Simulation summary

Compound & Space group & System & Functional & Remark & Volume [Å³ per atom] & experiment \\
\hline
A15 Cr3Ir & - & at a pressure of 10 GPa & MS2 & - & 12 & Cr3Ir (Pm-3n) at ambient pressure: volume 12.71 Å³/atom (diffraction) \\
Sr3Ta2HfO9 & P-3m1 & - & r²SCAN & - & 13 & - \\
C4O2Te4 & P21/c & - & HSE06+D3 & - & 24 & - \\
MoAu4 & I4/mmm & - & r²SCAN & - & 17 & - \\
CaBNO5 & P3121 & - & GGA-PBEsol & - & 10 & - \\
C6H10O3 & P32 & at a pressure of 2 GPa & rVV10 & - & 8 & C6H10O3 (P32) at ambient pressure: volume 8.81 Å³/atom (180 K, diffraction) \\
IrSnTe4 & P2/m & - & r2SCAN+D3(BJ) & - & 27 & - \\
GdNiAl4Ge2 & R-3m & - & GGA-PBEsol & - & 18 & - \\
CHBr3 & P63 & at a pressure of 3 GPa & DFT-LDA & - & 18 & - \\
YAlGeO5 & Pbam & - & MACE-MPA-0 (machine-learned potential) & - & 11 & - \\
Sc2Rh4ZnAl & R-3m & - & HSEsol & - & 14 & - \\
Rb2PbCl4 & C2/m & - & PET-OMat-S (machine-learned potential) & doubtful: it relaxed to a cell whose proportions differ from the given one's by over 8% & 35 & - \\
Ta4MoRuC2N4 & Cm & (001) biaxial strain, ε = +1.5% & r²SCAN & doubtful: the cells may differ in a second way, such as a distortion that only some of them made, so their differences needn't come from the stated change & 12 & - \\
SbF5 & I4/m & - & HSE06+D3 & - & 15 & - \\
α-PbO & - & - & r2SCAN+rVV10 & - & 20 & volume 19.67 Å³/atom (182 K, diffraction) \\
SrPtPb & P213 & (001) biaxial strain, ε = +3% & GGA-PBEsol & - & 30 & - \\
Mg3S2Se & R3m & - & GGA-PBEsol & - & 24 & - \\
Sn8GePb7 & P-4 & (110) biaxial strain, ε = -0.8% & GGA-PBEsol & - & 36 & - \\
Ni8AgSn3 & P-6m2 & - & GGA-PBEsol & - & 13 & - \\
NbMnCoPt & Pmmm & - & PET-OMat-S (machine-learned potential) & - & 14 & - \\
Au2GaAl2 & Cmc21 & - & HSE & - & 18 & - \\
HfZrCN & P4mm & - & OFR2 & - & 12 & - \\
SbGaSe2Te & R3m & - & r2SCAN+D3(BJ) & - & 26 & - \\
Rb2MnCl6 & Fm-3m & magnetic configuration: parallel & r²SCAN & - & 27 & Rb2MnCl6 (Fm-3m): volume 26.45 Å³/atom (diffraction) \\
NaLiSc2S4 & P3m1 & -3% biaxial strain in the (0001) plane & GGA-PBEsol & - & 18 & - \\
Sc2RhCoGa4 & Amm2 & - & GGA-PBEsol & - & 16 & - \\
ZrCo2Al & P4/mmm & P4/mmm atomic arrangement with 33% mixed pairs & MACE-MPA-0 (machine-learned potential) & - & 14 & - \\
CmS2 & P21/m & uniaxial strain ∥ [001]: -1.6% & GGA-PBEsol & - & 19 & - \\
Pd5Au & P4/mmm & - & EAM (force field) & - & 15 & - \\
Fe2Pd3Ni3 & Pmmm & (001) biaxial strain, ε = -1% & GGA-PBEsol & - & 12 & - \\
Ti9Cd3CN2 & P-3m1 & - & HSE & - & 14 & - \\
Sc2Se3 & R-3 & - & GGA-PBEsol & - & 24 & - \\